Compound & Symmetry & Case & expt. & Functional & Remark & EA [eV] \\
\hline
(001) alpha-Ge surface & - & film thickness: 7.2 Å, termination: H & - & r²SCAN & - & 3.2 \\
(100) rutile GeO$_{2}$ surface & - & 8.8-Å-thick slab & - & TPSS & - & 5.9 \\
InGaAsSb & R3m & (11-20) surface, 4.3 Å film & - & WC & - & 3.5 \\
berndtite (SnS$_{2}$) & P-3m1 & sheet, N = 3 layers & SnS2 (P-3m1): electron affinity = 4.2 eV & PBE0@PBE & - & 4.6 \\
Cr$_{2}$ICl$_{2}$Br$_{3}$ & - & sheet & - & RPBE+U & - & 4.8 \\
GeBiSbTe4 & No. 10 & two-dimensional structure, 1 monolayer & - & LDA & - & 4.4 \\
1T-SnSe$_{2}$ & P-3m1 & sheet, 1L nanosheet & SnSe2 (P-3m1): electron affinity = 5.18 eV (n-type) & PBE+rVV10L & - & 5.2 \\
(100) MgSiO$_{3}$ surface & C2/m & 18.8-Å-thick slab & - & PBE & - & 3.3 \\
Cu2InAlO4 & P-3m1 & (10-10) surface, 13.3 Å film & - & PBEsol & - & 4.5 \\
PbCO3 & - & (010) film, about 8 Å thick, with S for the outermost O & - & HSE06@PBE & - & 3.0 \\
WMoS$_{4}$ & Pmma & sheet, N = 3 layers & - & HSE06 & - & 4.1 \\
Mg$_{4}$CaZnCl$_{12}$ & - & sheet & - & PBE+D3(BJ) & - & 3.1 \\
(110) ScAlN$_{2}$ surface & P4/mmm & 6.4-Å-thick slab & - & PBEsol & - & 2.4 \\
(0001) In$_{2}$S$_{3}$ surface & R-3c & 11.7-Å-thick slab & - & PBEsol & - & 5.9 \\
(110) chalcopyrite-type CuPN$_{2}$ surface & - & 9.3-Å-thick slab & - & LDA & - & 4.3 \\
SnGeSe$_{2}$ & Pmc2$_{1}$ & sheet, 1L nanosheet & - & PBE & doubtful & 3.7 \\
Sn$_{3}$SSe$_{5}$ & - & neutral v$_{\mathrm{Se}}$ (site 2 of 5) in a sheet, 27-atom supercell & - & PBE+D3(BJ) & doubtful & 4.8 \\
Al2SeS & R3m & sheet, 2 layers & - & PBE+D3(BJ) & doubtful & 4.0 \\
(110) zincblende GaP surface & - & 3.9-Å-thick slab & electron affinity = 3.74 eV ((110) face, photoemission ionisation energy less the band gap) & HSE06@PBE & - & 3.4 \\
SnSb$_{2}$Te$_{4}$ & R-3m & sheet, N = 2 layers & - & rVV10 & - & 4.6 \\
(11-20) ZnSnN$_{2}$ surface & R3m & 5.1-Å-thick slab & - & PBEsol & - & 4.9 \\
CuInS2 & P63/mmc & (11-20) surface, 7.9 Å film & CuInS2 (chalcopyrite, I-42d): electron affinity = 4.04 eV & PBE & - & 4.2 \\
(010) Ge$_{2}$BiSbTe$_{5}$ surface & Cm & 6.1-Å-thick slab & - & LDA & - & 4.0 \\
(11-20) Hg$_{2}$Zn$_{2}$Se$_{2}$TeS surface & R3m & 8.6-Å-thick slab & - & LDA & - & 4.6 \\